RPBE predicts that ZnO [P42/mnm] has a volume per atom of 13.4 Å³ per atom. Experiment gives ZnO (P63mc) a volume of 11.90 Å³/atom (298 K, diffraction).
rSCAN predicts that TiCo6Ge3Si3 [P6mm] has a net magnetic moment μ of 0.06 μ_B/atom.
PBE predicts that ordered MgS₀.₅Te₀.₅ [P3m1, trigonal] (-2% biaxial strain in the (11-20) plane) has a volume per atom of 28.4 Å³ per atom.
PBEsol predicts that GaYN₂ [R3m, rhombohedral] (remark: without LO-TO splitting) has a highest phonon wavenumber at q = 0 (without LO–TO splitting) of 644 cm^-1.
PBEsol predicts that MgZn₅O₆ [Cm, monoclinic] (-2.25% biaxial strain in the (001) plane) has a conduction-band effective mass of 0.20 m_0.
LDA predicts that h-boron nitride [P6₃/mmc, hexagonal] (+1.5% uniaxial strain along [1-100]) has an E_strain of 5.285 meV atom⁻¹ and a uniaxial tensile stress (negative in compression) of 13.09 GPa.
PBEsol predicts that Hf₂GeO₆ [I4/mmm, tetragonal] (remark: doubtful) has a DOS near E_F (about ±0.2 eV) of 0.014 states/eV per atom.
PBEsol+D3(BJ) predicts that AlSe [C2/m] has a conduction-band effective mass of 0.42 m_0.
LDA gives Mn6IrPt [P-6m2] (+1.5% biaxial strain in the (0001) plane) a calculated energy gap of 0.00 eV.
HSE06@PBE predicts that Al2O3 [R3m] (+1.6% uniaxial strain along [0001]) has a calculated energy gap of 5.71 eV. Experiment gives unstrained Al2O3 (phase not stated) a band gap of 8.7 eV (approximate value).
PBEsol predicts that titanium monosilicide [Cmmm, orthorhombic] (-0.5% biaxial strain in the (010) plane) has a DOS near E_F (about ±0.2 eV) of 0.551 states/eV per atom, a mean Fermi speed of 4.345 10⁵ m/s, an E_strain of 0.737 meV atom⁻¹ and an average in-plane stress (tensile positive) of -1.102 GPa.
PBEsol predicts that TiAgSi₂ [P4/nmm, tetragonal] has a mass density of 5.900 g/cm^3, a mean nearest-neighbor separation of 2.626 Å, a lattice parameter a of 3.673 Å, a unit cell dimension c of 8.842 Å and an average nearest-neighbor distance at the 8-coordinate Ti site of 2.661 Å.